DFT results

Formula & Symmetry & System & expt. & Functional & Remark & Result \\
\hline
10H-SiC & P3m1 & at 8 GPa & SiC (3C (zinc blende), F-43m) at ambient pressure: highest zone-centre phonon 797.5 cm⁻¹ (292 K, FTIR reflectance) & DFT-r2SCAN & without LO-TO splitting & top zone-centre optical mode 1000 cm-1 \\
monoclinic MoP4 (molybdenum phosphide) & No. 15 & - & - & DFT-r2SCAN & - & calculated energy band gap 0.00 eV \\